Formula	Symmetry	Case	measured	Functional	Remark	Result
Na₂GeMoN₄	I4̄, no. 82	-	-	r2SCAN+rVV10	-	atomic volume 14.0 A^3/atom
LiNi₃	Pm3̄m, no. 221	-	-	hybrid DFT (HSE06)	-	calculated electronic band gap 0.00 eV
HfTaAsP	P6̄m2, no. 187	-	-	MACE-MPA-0 (machine-learned potential)	-	elastic constant C44 130.1 GPa; Hill-averaged Poisson ratio 0.269; longitudinal wave velocity of the polycrystalline aggregate 4.769 km/s; transverse wave speed cT in a polycrystalline solid 2.680 km/s; θD from the mean sound velocity 339.8 K
PdAu3N	Pm-3m	-	-	DFT (r2SCAN)	-	calculated density 15.04 g/cm3; mean NN distance 2.319 Å; lattice parameter a 4.282 Å; average distance from the Au site to its 2 nearest neighbors 2.141 Å
ZnMoN₂	P6₃/mmc, no. 194	(101̄0) biaxial strain, ε = +0.75%	-	hybrid DFT (HSE06)	-	lowest q = 0 optical phonon frequency ν_opt (minus sign if imaginary) 70.59 cm-1
SiGeS₄	P2₁, no. 4	-	-	SCAN+rVV10	-	atomic volume 23.5 A^3/atom
LiICl₂	P6₃/mmc, no. 194	-	-	DFT (r2SCAN)	-	atomic volume 27.4 A^3/atom
Heusler TiRu₂Al	Fm3̄m, no. 225	-	-	DFT (r2SCAN)	without LO-TO splitting	highest Γ-point phonon frequency 330 cm-1
yttrium niobate	F4̄3m, no. 216	-	-	r2SCAN+D3(BJ)-ATM	doubtful	hole eff. mass (directional harmonic avg.) 2.348 m₀
Nb10CoRh	C2/m	+3% biaxial strain in the (100) plane, other dimensions held	-	PET-OMat-S (machine-learned potential)	-	lowest q = 0 optical phonon frequency ν_opt (minus sign if imaginary) 42.47 cm-1
CaCd₅P₄	P3̄m1, no. 164	-	-	DFT (r2SCAN)	-	calculated electronic band gap 0.24 eV
paratellurite (tellurium dioxide)	-	(110) biaxial strain, ε = -1%	unstrained TeO2 (P41212): volume 14.70 Å³/atom (diffraction)	DFT-PBEsol	-	atomic volume 14.3 A^3/atom
Cs₃KAu₂P₂	Pm, no. 6	-	-	DFT (r2SCAN)	-	average distance d_avg from P to the 2 nearest atoms 2.400 Å
Ba₂ZnGe	R3m, no. 160	-	-	DFT-PBEsol	-	atomic volume 36.3 A^3/atom
Al₂AsSb	P3m1, no. 156	-	-	PBEsol on HSE06 bands + spin-orbit coupling	-	μh in the basal plane at 300 K 909.6 cm² V⁻¹ s⁻¹; c-axis μp at 300 K 174.2 cm² V⁻¹ s⁻¹; 300 K average hole mobility in the plane of the applied strain 909.6 cm² V⁻¹ s⁻¹; out-of-plane hole mobility at 300 K (normal to the strain plane) 174.2 cm² V⁻¹ s⁻¹
magnesium metastannate	P2₁/m, no. 11	uniaxially strained by -2.4% along [010], zero transverse strain	-	DFT (r2SCAN)	without LO-TO splitting	highest Γ-point phonon frequency 741 cm-1
PoCl	C2/m	-	-	rVV10	-	atomic volume 31.2 A^3/atom
ScMnCuPt	F4̄3m, no. 216	-	-	MS2	-	electronic density of states near the Fermi level (within about 0.2 eV) 0.555 states/eV per atom; Fermi velocity averaged over the Fermi surface 5.837 10⁵ m/s; spin polarisation near the Fermi level -8.30 %; largest on-site spin moment 4.024 μB
ZrTaRu	I4mm	-	-	HSE12s	-	calculated electronic band gap 0.00 eV
Ba₃MoO₆	C2/m, no. 12	(001) biaxial strain, ε = +0.75%	-	DFT-PBEsol	without LO-TO splitting	highest Γ-point phonon frequency 744 cm-1
InGaAlSb₃	Cm, no. 8	-	-	DFT (r2SCAN)	-	atomic volume 31.1 A^3/atom
KNaCaSn	F4̄3m, no. 216	-	-	DFT (LDA)	-	calculated electronic band gap 0.64 eV
RhCu₄Al₅	P4/mmm, no. 123	-	-	vdW-DF3-opt2	-	electronic density of states near the Fermi level (within about 0.2 eV) 0.294 states/eV per atom
MnHfO₃	R3̄, no. 148	same cell size and shape as MnPtO₃	-	vdW-DF2	-	calculated electronic band gap 2.08 eV